Computed values

Zr2TiVC4 in R3m, substitutional tungsten impurity at the vanadium site (W_V), 1 in 4 by r2SCAN+rVV10 => substitutional energy 0.5 eV
Mg3CdB8 in P6/mmm by r²SCAN => formation energy per atom 0.0 eV atom⁻¹
omega-phase titanium by PBEsol => cell volume per atom 16 Å^3/atom [experiment: Ti (P63/mmc): volume = 17.64 Å³/atom (diffraction)]
Pb3SnTe4 in Cmmm, substitutional arsenic impurity at the tellurium site (AsTe) (next to 4 Pb and 2 Sn), 1 in 16 by r²SCAN => cell length a 9.080 Å, b-axis length 12.93 Å, c-axis lattice parameter 4.588 Å, mean dopant-site bond length (CN = 6) 3.025 Å, ΔV_atom/V_atom -1.688 %
Ag6Al in R-3, (11-20) surface, 11.3 Å film by PBEsol => calculated bandgap 0.0 eV
ScHf5Si4 in P4/m by mBEEF => mean density of states in a window of roughly ±0.4 eV centred on EF 0.690 states/eV per atom
In2SiS3 in P-1, two-dimensional (2D) nanosheet, 3 layers by rVV10 => harmonic mean of the directional hole effective masses 2.318 m₀
AgAuIn4 in I422 by PBEsol => K0 73 GPa
Na2SnI2Cl2 in Cmmm by PET-OMat-S (machine-learned potential) => cell volume per atom 33 Å^3/atom
ordered Cd0.25Zn0.75Se0.5Te0.5 in R3m by PBEsol0 => calculated largest energy gap near the Fermi level 1.994 eV, calculated ε(lowest unoccupied) − ε(highest occupied) 1.994 eV
GdNi2Pd2In in Imm2 by SevenNet-0 (machine-learned potential) => cell volume per atom 17 Å^3/atom
ordered Hf0.5Zr1.5TaWSi2 in Pm by r²SCAN => avg. distance from Hf to its 4 NNs 2.767 Å, avg. distance from Zr to its 4 NNs 2.761 Å
Ba4Ca8AlPb3 in Cm by PBEsol => mean density of states in a window of roughly ±0.4 eV centred on EF 0.808 states/eV per atom, alloy formation enthalpy from the Cmcm parent compounds BaCa2Al and BaCa2Pb 1.511 meV per atom
WTi2O6 in C222, substitutional niobium impurity at the tungsten site (NbW), 1 in 4 by PBEsol (remark: doubtful) => substitutional energy -2.8 eV
gallium oxide in R3m, neutral oxygen vacancy (VO) (site 2 of 3), 35-atom cell by DD-RSH-CAM => calculated largest energy gap near the Fermi level 4.369 eV, calculated ε(lowest unoccupied) − ε(highest occupied) 4.369 eV [experiment: Ga2O3 (phase not stated): band gap = 4.8 eV (native surface oxide on Ga)]
Ca2GaGeAs in P21/m, (010) surface, 4.1 Å film by r²SCAN => average nearest-neighbor distance 2.619 Å, slab thickness d between the centres of the outermost atoms 2.941 Å, minimum atomic pair distance r_min 2.396 Å
(010)-oriented Cu2ZnGeS2Se2 surface in Pmn21, 13.2 Å film by HSE06 => calculated bandgap 1.8 eV [experiment: Cu2ZnGeS2Se2 (alloy, I-4): band gap = 1.69 eV (film, external quantum efficiency edge)]
(101)-oriented Sc5Si3 surface in I4/mcm, 4.8 Å film by r²SCAN => average nearest-neighbor distance 2.680 Å, slab thickness d between the centres of the outermost atoms 3.616 Å, minimum atomic pair distance r_min 2.531 Å
(010)-oriented CsZnInP2 surface in C2/m, 6.2 Å film by LDA => electron affinity (EA) 3.7 eV
orthorhombic indium monosulfide by PBEsol => cell volume per atom 23 Å^3/atom [experiment: volume = 23.29 Å³/atom (diffraction)]
(10-11)-oriented CaMg3 surface in P63/mmc, 11.8 Å film by HSE06 => vacuum work function 3.5 eV
FeSeO in P21/c by PBEsol => cell volume per atom 12 Å^3/atom
TaRhZn2 in P4mm, neutral tantalum vacancy (VTa), 32-atom cell by HSE06 => mean density of states in a window of roughly ±0.4 eV centred on EF 0.343 states/eV per atom
Co8Si in I4/mmm by GAM => mean density of states in a window of roughly ±0.4 eV centred on EF 1.076 states/eV per atom, near-EF spin polarization -70.25 %, highest spin magnetic moment among all atomic sites 1.738 μB